BiSb$_3$O$_4$Br$_4$, Pb substituting for Sb (site 2 of 2) in a sheet, on 1 of 6 sublattice sites
functional: DFT (r2SCAN)
remark: doubtful
vacuum work function: 6.82 eV

ordered CsSn$_{0.5}$Ge$_{0.5}$Br$_3$ (space group P4/mmm, no. 123)
functional: DFT-LDA
calculated band gap: 0.00 eV
lab value: CsSn0.5Ge0.5Br3 (alloy, Pm-3m): band gap = 1.9 eV (diffuse reflectance)

alpha-PbF2 (space group Pnma), (001) surface, 7.8 Å film
functional: RPBE
calculated direct band gap: 4.536 eV
lab value: bulk PbF2 (Fm-3m): band gap = 5.84 eV (298 K, reflectance)

ordered WS$_{0.5}$Se$_{1.5}$ (space group C2/m, no. 12), isolated sheet, 2-layer-thick film
functional: r2SCAN+D3(BJ)
ionization energy: 4.97 eV